First-principles data

Crystal	Symmetry	System	Method	Remark	Result	observed
ordered Rb0.5Cs0.25K0.25AgTe	C2/m	-	PBEsol+D3	-	mean electron effective mass 0.08 m_e	-
SrNiF6	R-3m	(11-20) plane strained biaxially by -4.5%	PBEsol	doubtful: two programs disagree under PBEsol	energy relative to the unstrained cell 21.59 meV/atom	-
Mo3PtS7Te	P3m1	-	HSE06+D3(BJ)	-	density of states within about 0.4 eV of the Fermi level 0.190 states/eV per atom; shear modulus (Hill average) 42.08 GPa; Young's modulus (Hill average) 103.8 GPa; elastic constant C11 193.1 GPa; elastic constant C12 68.51 GPa; elastic constant C13 17.81 GPa	-
NbB3	R-3m	-	r²SCAN	-	computed band gap 0.0 eV	-
ordered Zn0.8Hg0.2Te	R3m	-	LDA	-	volume 28 Å³/atom	-
rutile hafnium oxide	-	P = 2.5 GPa	HSE06	without LO-TO splitting	highest zone-center phonon frequency 816 cm-1	HfO2 (P21/c) at ambient pressure: highest zone-centre phonon 773 cm⁻¹ (Raman scattering)
La2Co4Ge3As	Amm2	-	BLYP	-	net magnetic moment 0.3 μB/atom	-
Ag2NaInI4	P2/m	-	r²SCAN	-	formation energy -0.7 eV/atom	-
ZrV2GaN	Cmcm	-	HSE06	-	formation energy -0.8 eV/atom	-
Sr2CuI6	C2/m	-	r²SCAN	-	net magnetic moment 0.1 μB/atom	-
LaPdMnGe2	I-4m2	(110) plane strained biaxially by +2%	HSE06	-	lowest optical phonon at the zone centre (negative if imaginary) 77.38 cm⁻¹	-
RuCuBi2O6	R3	P = 2 GPa	r²SCAN	not the ground state	volume 12 Å³/atom	-
MgBe2S3	Cc	-	PBEsol	-	shear modulus (Hill average) 39.31 GPa; Young's modulus (Hill average) 101.5 GPa; Poisson's ratio (Hill average) 0.290; longitudinal speed of sound in a polycrystal 7.594 km/s; transverse speed of sound in a polycrystal 4.128 km/s	-
NaLi2AsBr6	R-3	-	PBEsol+D3(BJ)	-	volume 25 Å³/atom	-
zinc-blende GaAs	F-43m	+4.5% uniaxial strain along [001]	SCAN	-	volume 23 Å³/atom	unstrained GaAs (F-43m): volume 22.59 Å³/atom (diffraction)
Mg5SSeTe3	R3m	+0.8% uniaxial strain along [0001]	PBEsol	-	computed band gap 1.5 eV	-
Cs2TiF6 (cesium hexafluorotitanate)	P-3m1	using the Cs2HfF6 cell parameters	HSE06	-	computed band gap 7.3 eV	-
CsKIn2O2	Cm	-	PBEsol	-	bulk modulus 23 GPa	-
Cu2In3	P-3m1	-	PET-OMAD-S (machine-learned potential)	-	lowest optical phonon at the zone centre (negative if imaginary) 61.96 cm⁻¹	-
PtSiS3	C2/m	-	r2SCANh	-	computed smallest direct gap 2.764 eV	-
KHfF5	Immm	-	LDA	-	formation energy -3.8 eV/atom	-
Sc3NiCu2	P4/mmm	-	PET-OMat-S (machine-learned potential)	-	lowest optical phonon at the zone centre (negative if imaginary) 90.37 cm⁻¹	-
T′-La2CuO4	I4/mmm	+1% biaxial strain in the (110) plane	PBEsol	-	lowest optical phonon at the zone centre (negative if imaginary) 117.6 cm⁻¹	-
NbVMo2Se8	Pmm2	-	r2SCAN+D3(BJ)	-	formation energy -0.8 eV/atom	-
Sn3Si4Ge7	R3m	-	PET-MAD-S 1.6 (machine-learned potential)	-	lowest optical phonon at the zone centre (negative if imaginary) 30.16 cm⁻¹; mean lattice thermal conductivity at 300 K 19.62 W/(m K); lattice thermal conductivity across the c axis at 300 K 24.15 W/(m K); lattice thermal conductivity along the c axis at 300 K 10.57 W/(m K); mean lattice thermal conductivity at 300 K with a single isotope of each element 22.35 W/(m K)	-
ordered In0.125Ga0.375Al0.5P	R3m	-	PBEsol	-	lattice constant a 3.895 Å; lattice constant c 76.41 Å; density 3.373 g/cm³; mean distance to the nearest neighbour 2.369 Å	-
SrCuGa3	I4mm	-	MACE-MPA-0 (machine-learned potential)	-	volume 20 Å³/atom	-
ordered PbSe0.5Te0.5	P4/nmm	(001) plane strained biaxially by +2.4%, remaining dimensions unchanged	PBEsol	-	computed band gap 0.4 eV	unstrained PbSe0.5Te0.5 (alloy, Fm-3m): band gap 0.3 eV (300 K, optical gap)
BiSbSe2Te	P2_1/m	-	PBEsol+D3(BJ)	doubtful: the gap is so narrow that the bands may be inverted	hole mass (harmonic mean over directions) 0.054 m_e	-
LiAg3TiSeS3	R3m	-	LDA	doubtful: it includes the strain energy of another functional's geometry	energy of mixing from LiAg3TiSe4 and LiAg3TiS4 in the P-43m structure -0.974 meV/atom	-
La5YAu4Hg2	I4mm	-	PET-OMat-S (machine-learned potential)	-	bulk modulus 61 GPa	-
Hg3MgZn3Se7	P1	-	SOGGA	doubtful: it includes the strain energy of another functional's geometry	energy of mixing from Hg3Zn4Se7 and Hg3Mg4Se7 in the R3 structure 1.804 meV/atom	-